DFT results

compound & symmetry & system & functional & result & expt. \\
\hline
O6RbV2Y & P4/mmm & - & DFT-HSE06 & largest atomic spin magnetic moment 0.889 μB & - \\
ReSSe & - & 2D form & DFT-PBE & enthalpy of formation -0.3 eV atom⁻¹ & - \\
zinc blende GeSi & F-43m & - & MS2 & calculated band gap 0.9 eV & Si0.5Ge0.5 (alloy, amorphous): optical gap 1.45 eV (film, hydrogenated a-Si,Ge:H, about 50 at.% Ge, glow discharge, Tauc plot) \\
Ga4MgO8Zn & F-43m & - & DFT-PBE & hole eff. mass (directional harmonic avg.) 2.362 m₀ & - \\
AgCo & P-6m2 & -1.2% uniaxial deformation along [1-100] & EAM (force field) & volume per atom 14 A^3/atom & - \\
Sn3Te8W & P-6m2 & fixed WMo3Te8 cell & DFT-r2SCAN & calculated band gap 0.0 eV & - \\
Cr2Ta & P6_3/mmc & external pressure of 5 GPa & SevenNet-l3i5 (machine-learned potential) & volume per atom 14 A^3/atom & Cr2Ta (P63/mmc) at ambient pressure: volume 14.11 Å³/atom (diffraction) \\
ZnCdIn4Se8 & C2 & - & DFT-PBEsol & hole eff. mass (directional harmonic avg.) 0.231 m₀ & - \\